Simulation summary

Crystal & Space group & Functional & Average volume per atom [Å³ per atom] & observed \\
\hline
B4 magnesium monosulfide & - & DFT (r2SCAN) & 23 & MgS (Fm-3m): volume 17.61 Å³/atom (diffraction) \\
antiperovskite Y$_3$AlC & - & DFT (r2SCAN) & 23 & - \\
FeS$_2$O$_6$F$_2$ & C2 & B3LYP & 14 & - \\
NpPd$_2$Ge$_2$ & I4/mmm & DFT (r2SCAN) & 19 & - \\
BaPtTe & F$\bar{4}$3m & DFT-PBE & 31 & - \\
BaHfN$_2$ & P4/nmm & r²SCANh & 18 & - \\
Cu$_2$MgSiS$_4$ & I$\bar{4}$ & DFT (r2SCAN) & 19 & Cu2MgSiS4 (Pmn21): volume 18.83 Å³/atom (293 K, diffraction) \\
HBr$_2$ & C2/m & r²SCAN+rVV10 & 25 & - \\